Computed values

We ran DFT (PBEsol) on KGaF$_{4}$ (potassium tetrafluorogallate) in I$\bar{4}$m2, No. 119 (remark: without LO-TO splitting) and found that its top zone-centre optical mode is 597 cm^-1.

As measured, Y2NiMnO6 (P21/c) has an ordered moment of 3.12 μB (for Mn, 10 K, neutron powder diffraction). When Y$_{2}$NiMnO$_{6}$ (YNMO) in P$\bar{6}$m2, No. 187 is calculated with DFT-LDA, the maximum spin magnetic moment on a single atom is 3.456 Bohr magnetons.

When Na2SiO3 in Cmc21 is calculated with DFT (PBEsol), the computed band gap E$_{g}$ is 3.89 eV.

We ran SCAN on PVO$_{3}$ in P4mm, No. 99 (at 5 GPa) and found that its N(E) within ~0.2 eV of E$_{F}$ is 0.365 states/eV per atom, its spin polarization P close to the Fermi level is 56.88 % and its maximum spin magnetic moment on a single atom is 1.202 Bohr magnetons.

When ordered NiAs$_{0.5}$Sb$_{0.5}$ in P$\bar{6}$m2, No. 187 (at 2 GPa) is calculated with optB88-vdW, the N(E) within ~0.2 eV of E$_{F}$ is 0.581 states/eV per atom and the mean carrier speed at the Fermi energy is 5.549 10⁵ m/s.

Measurements on In2O (phase not stated) find a density of 6.99 g/cm³. We ran DFT (r2SCAN) on In$_{2}$O (indium suboxide) in Pn$\bar{3}$m, No. 224 and found that its mass density is 6.397 g/cm^3, its mean nearest-neighbour distance is 2.179 angstrom, its lattice parameter a is 5.033 angstrom and its mean distance between the indium site and the 2 closest atoms is 2.179 angstrom.

When Mg2CaHgO4 in R3m (at 20 GPa) is calculated with hybrid DFT (HSE06), the computed minimum direct band gap is 3.170 eV.

We ran DFT (PBEsol) on ordered TlCl$_{0.5}$I$_{0.5}$ in Amm2, No. 38 (-1.5% uniaxial strain along [100]) (remark: without LO-TO splitting) and found that its top zone-centre optical mode is 113 cm^-1.

When InGa$_{5}$NAs$_{5}$ in P3m1, No. 156 is calculated with DFT (r2SCAN), the N(E) within ~0.4 eV of E$_{F}$ is 0.068 states/eV per atom.

We ran PBE+D3(BJ) on ZrSSe in P$\bar{6}$m2, No. 187 and found that its average volume per atom is 22.8 A^3/atom.

We ran DFT (PBE) on MnSO4 in Cmcm (+2.4% uniaxial strain along [010]) and found that its distance from sulfur to the furthest atom in its first coordination sphere is 1.514 angstrom and its average lateral strain is -0.560 %.

We ran PBE+U on EuFe6Co6C6 in R-3m and found that its net magnetization is 0.04 Bohr magnetons per atom.

We ran DFT (PBEsol) on RuCo$_{2}$PdSi$_{8}$ in Pmmm, No. 47 (at 8 GPa) and found that its distance from silicon to the furthest atom in its first coordination sphere is 2.654 angstrom and its ΔV/V is -4.210 %.

We ran SevenNet-0 (machine-learned potential) on CdMn3Te4 in R3m (+1.6% biaxial strain in the (0001) plane) and found that its strain energy E$_{s}$ is 2.608 meV/atom and its direction-averaged in-plane stress σ$_{ip}$ (positive for tension) is 0.813 GPa.

When Na$_{2}$BiSbO$_{6}$ in R3, No. 146 (+0.5% biaxial strain in the (0001) plane) is calculated with DFT (r2SCAN), the lattice parameter a is 5.485 angstrom, the lattice constant c is 15.76 angstrom, the mass density is 5.734 g/cm^3, the mean nearest-neighbour distance is 2.082 angstrom, the min. Bi–1NN distance is 2.105 angstrom and the distance from bismuth to the furthest atom in its first coordination sphere is 2.148 angstrom.

When an atomically thin sheet of WSeTe (-1.2% biaxial strain in its plane) is calculated with HSE06@PBE, the CBM depth below vacuum is 3.13 eV.

When MnNbBi$_{2}$ in P$\bar{3}$m1, No. 164 is calculated with DFT (PBE), the enthalpy of formation is 0.30 eV atom⁻¹.

We ran SevenNet-l3i5 (machine-learned potential) on TaCr$_{2}$ in P6$_{3}$/mmc, No. 194 (remark: without LO-TO splitting) and found that its top zone-centre optical mode is 340 cm^-1.

We ran DFT (PBEsol) on ordered Sn$_{0.5}$Ge$_{0.5}$Se in Pm, No. 6 (+2.4% shear strain between [001] and [010]) and found that its strain energy E$_{s}$ is 0.573 meV/atom and its shear stress σ$_{s}$ is 0.305 GPa.

We ran PBE+D3 on BiI$_{2}$ in I4/mmm, No. 139 and found that its average volume per atom is 35.3 A^3/atom.

We ran DFT (r2SCAN) on Li2PtSb in F-43m and found that its average volume per atom is 15.7 A^3/atom.

We ran DFT (PBEsol) on Fe$_{2}$CoNi in P4/mmm, No. 123 (on the lattice of Fe2CoPd) and found that its frequency of the lowest Γ-point optical mode (negative values denote imaginary frequencies) is 154.3 cm^-1.

We ran HSEsol on TaVO$_{5}$ in P2/m, No. 10 and found that its computed band gap E$_{g}$ is 1.96 eV.

We ran PET-OMat-S (machine-learned potential) on ordered Zr$_{0.5}$Ti$_{0.5}$Ge in Pmma, No. 51 and found that its Debye temperature from elastic wave velocities is 312.6 K.

When unstrained BiSbSe2Te (R3m) is measured, the highest zone-centre phonon is 186.6 cm⁻¹ (5 K, polarised Raman scattering). We ran PBE+D3(BJ) on BiSbSe2Te in R3m (+2.4% biaxial strain in the (0001) plane, other dimensions held) (remark: without LO-TO splitting) and found that its top zone-centre optical mode is 170 cm^-1.

We ran LAK on VTa2Si6 in Fmmm and found that its average volume per atom is 14.1 A^3/atom.

Experiment gives unstrained SrPt2As2 (CaBe2Ge2 type, P4/nmm) a band gap of 0 eV (a metal, no gap). When CaBe2Ge2-type SrPt$_{2}$As$_{2}$ (+1.5% uniaxial strain along [100]) is calculated with DFT (PBE), the computed band gap E$_{g}$ is 0.00 eV.

When Ge$_{2}$BiSbTe$_{5}$ in R3m, No. 160 (+1.5% shear strain between [11-20] and [0001]) is calculated with optB88-vdW, the strain energy E$_{s}$ is 0.231 meV/atom and the shear stress σ$_{s}$ is 0.147 GPa.

We ran DFT (PBE) on cubic ReO3 in Pm-3m (+2% uniaxial strain along [001]) (remark: without LO-TO splitting) and found that its top zone-centre optical mode is 701 cm^-1.

We ran DFT (PBEsol) on TiInN$_{2}$ in P4/mmm, No. 123 (on the lattice of HfTiN2) and found that its compression modulus is 283 GPa.

When ordered SrTi$_{0.5}$Zr$_{0.5}$O$_{3}$ in P4/mmm, No. 123 is calculated with DFT-LDA, the average volume per atom is 12.6 A^3/atom.

We ran PBE+D3(BJ) on MoSSe in P-6m2 (+4.5% shear strain between [11-20] and [1-100]) and found that its m$_{e}$* is 0.64 m_0.